DFT results

At the r2SCAN+D3(BJ) level, monoclinic NbTe2 (C2/m) shows a lattice constant a of 14.67 Å, a lattice constant b of 3.665 Å, a lattice constant c of 9.386 Å, a density of 7.328 g/cm³, a mean distance to the nearest neighbour of 2.741 Å and a β of the conventional cell of 110.3 °. When it is measured, a = 19.39, b = 3.64, c = 9.38 Å (powder, X-ray diffraction, on the paper's own axes) and the density is 7.6 g/cm³.
According to r²SCAN, CuNbO3 (C2/m) (+1.5% uniaxial strain along [001]) has an energy relative to the unstrained cell of 0.557 meV/atom and a uniaxial stress, positive in tension of 1.198 GPa.
At the r²SCAN level, SiSe2 (C2221) shows a calculated band gap of 2.29 eV. In experiments on SiSe2 (phase not stated), the band gap is 2.4 eV.
According to r²SCAN, beta-WB (Cmcm) has a density of states within about 0.2 eV of the Fermi level of 0.374 states/eV per atom and a mean Fermi velocity of 6.866 10⁵ m/s.